Calculated properties

Q: What does r2SCAN give for In3AsSb2 (F222)?
A: The calculated band gap is 0.00 eV.

Q: What does r2SCAN give for rock salt ZrC?
A: The density of electronic states g(E) within roughly 0.4 eV on either side of the Fermi level is 0.144 states/eV per atom, the Voigt–Reuss–Hill shear modulus is 173.2 GPa, the Young's modulus (Voigt–Reuss–Hill average) is 415.5 GPa, the second-order elastic constant C11 is 476.2 GPa, the second-order elastic constant C12 is 107.9 GPa and the second-order elastic constant C44 is 166.2 GPa.
Measurements on it find a shear modulus of 163.5 GPa (isotropic average), a Young's modulus of 395 GPa (298 K), a C11 of 472 GPa (rock salt, single crystal), a C12 of 98.7 GPa (single crystal, 298 K, carbon-deficient, ZrC0.89 to ZrC0.94) and a C44 of 159 GPa (rock salt, single crystal).

Task: estimate the PBEsol result for NbAl (I4_1/amd, No. 141).
Answer: mean atomic volume 16.7 Å³ per atom

Q: What does AM05 give for Ba2NiPtRu2Ge4 (P-4m2, No. 115) (periodic 1/1 multilayer) (remark: doubtful: it includes the strain energy of another functional's geometry)?
A: The heat of formation is -0.53 eV per atom.

Task: estimate the r2SCAN result for ordered Sn0.5Ge0.5Se2 (P222_1, No. 17) (periodic 2/2 multilayer).
Answer: E_onset (α = 10 μm⁻¹) 2.357 eV, reflectance (589 nm) 28.54 %, refractive index at 589 nm 3.291, optical constant k at λ = 589 nm 0.094, refractive index at 193 nm 1.866 and optical constant k at λ = 193 nm 1.762

Q: What does PBEsol+D3(BJ) give for a nanosheet of SiS2 (bilayer, 180° twist, S on top of S)?
A: The calculated direct gap Eg,dir is 1.855 eV.

Q: What does LDA give for MoWCoNi (P4/mmm) (2 + 2 superlattice)?
A: The density of electronic states g(E) within roughly 0.4 eV on either side of the Fermi level is 0.880 states/eV per atom and the maximum atom-resolved spin moment is 0.000 μ_B.

Task: estimate the r2SCAN+rVV10 result for Sr3Pb3N2Bi2 (P-6m2, No. 187) (periodic 1/1 multilayer).
Answer: density of electronic states g(E) within roughly 0.4 eV on either side of the Fermi level 0.159 states/eV per atom

Q: What does SevenNet-0 (machine-learned potential) give for KNaNbCl2Br4 (C2/m) (2 + 2 superlattice)?
A: The heat of formation is -1.45 eV per atom.

Q: What does PBEsol give for ordered Ba0.5Sr0.5Mg2CuIn (P4mm, No. 99) (periodic 2/2 multilayer)?
A: The mean atomic volume is 25.3 Å³ per atom.

Task: estimate the PBEsol result for Zr2WSiGe (P2/m, No. 10) (periodic 4/4 multilayer).
Answer: heat of formation -0.74 eV per atom

Q: What does WC give for TaCoPtAl (Pmma, No. 51) (remark: doubtful: it includes the strain energy of another functional's geometry)?
A: The heat of formation is -0.45 eV per atom.

Task: estimate the PET-OMAD-S (machine-learned potential) result for TaAsP (Cm, No. 8).
Answer: Debye temperature from elastic constants 401.7 K

Q: What does HSE06 give for ordered LaAuAl0.5In0.5Ga2 (Pmm2, No. 25) (periodic 2/2 multilayer)?
A: The heat of formation is -0.72 eV per atom.

Task: estimate the SevenNet-0+D3(BJ) (machine-learned potential) result for ordered Hf0.25Ti0.25Zr0.5S0.5Se1.5 (Pm, No. 6) (periodic 1/1 multilayer).
Answer: bulk modulus 32 GPa

Q: What does MACE-MPA-0 (machine-learned potential) give for ScSbIn2O6 (R3, No. 146) (periodic 1/1 multilayer)?
A: The heat of formation is -2.04 eV per atom.

Q: What does MACE-MPA-0 (machine-learned potential) give for ordered Hf0.5Zr0.5Ni2Si2 (Cmme, No. 67) (periodic 2/2 multilayer)?
A: The mean atomic volume is 13.7 Å³ per atom.

Q: What does PBEsol give for Ni2CuAuSn8 (P4/mmm, No. 123) (periodic 2/2 multilayer)?
A: The heat of formation is -0.15 eV per atom.

Task: estimate the r2SCAN result for ordered Mo0.5W0.5IrCo2 (Cm, No. 8) (periodic 2/2 multilayer).
Answer: magnetization M 0.46 Bohr magnetons per atom

Task: estimate the PET-OMat-S (machine-learned potential) result for Ni2MnFe (Pmmm, No. 47) (periodic 3/3 multilayer) (remark: doubtful: it relaxed to a cell whose proportions differ from the given one's by over 8%).
Answer: heat of formation -0.04 eV per atom

Q: What does PBEsol give for ordered Zn0.5Cd0.5CN2 (R-3m, No. 166) (periodic 1/1 multilayer)?
A: The second-order elastic constant C44 is 10.67 GPa, the median photon energy hν for optical transitions is 6.532 eV, the Poisson's ratio from the Hill-averaged bulk and shear moduli is 0.397, the longitudinal acoustic velocity (polycrystalline average) is 5.556 km/s, the transverse sound velocity vt of the polycrystalline aggregate is 2.292 km/s and the Debye temperature from elastic constants is 339.3 K.

Q: What does r2SCAN give for SrCaVO3 (P2/m) (1 + 1 superlattice) (remark: not the ground state)?
A: The heat of formation is -2.71 eV per atom.

Task: estimate the HSE06 result for wurtzite HgTe (P6_3mc, No. 186).
Answer: mean atomic volume 35.5 Å³ per atom
When HgTe (F-43m) is measured, the volume is 33.50 Å³/atom (diffraction).

Q: What does PBEsol give for CdPbAs2 (I-42d, No. 122)?
A: The calculated band gap is 0.00 eV.

Task: estimate the TASK result for TiGeO4 (P-42_1m, No. 113) (periodic 2/2 multilayer).
Answer: E_onset (α = 10 μm⁻¹) 3.875 eV, reflectance (589 nm) 15.30 %, refractive index at 589 nm 2.285, optical constant k at λ = 589 nm 0.000, refractive index at 193 nm 2.073 and optical constant k at λ = 193 nm 0.572

Q: What does PBEsol give for NdPt2Si2 (I4/mmm, No. 139)?
A: The magnetization M is 0.68 Bohr magnetons per atom.

Task: estimate the PBEsol result for CsK2Au3As2 (R-3m, No. 166).
Answer: calculated band gap 0.86 eV

Task: estimate the r2SCAN result for CdHgRu4P2 (Amm2) (1 + 1 superlattice).
Answer: Cd–neighbour distance averaged over the 13 closest atoms 3.014 angstrom

Q: What does PBEsol give for CrMnAs2 (Pmn21)?
A: The cell parameter a is 3.244 angstrom, the lattice constant b is 5.562 angstrom, the lattice constant c is 6.110 angstrom, the D_calc is 7.736 g/cm^3, the mean nearest-neighbour (NN) spacing is 2.358 angstrom and the As–neighbour distance averaged over the 8 closest atoms is 2.547 angstrom.

Q: What does r2SCAN give for TaSi (Pnma, No. 62)?
A: The mean atomic volume is 15.2 Å³ per atom.

Task: estimate the r2SCAN result for Cd3Hg3S4Se2 (P1, No. 1) (periodic 2/2 multilayer).
Answer: E_onset (α = 10 μm⁻¹) 2.104 eV, reflectance (589 nm) 23.86 %, refractive index at 589 nm 2.821, optical constant k at λ = 589 nm 0.469, refractive index at 193 nm 1.934 and optical constant k at λ = 193 nm 1.609

Task: estimate the vdW-DF result for YSi3 (Cmcm, No. 63).
Answer: density of electronic states g(E) within roughly 0.4 eV on either side of the Fermi level 0.341 states/eV per atom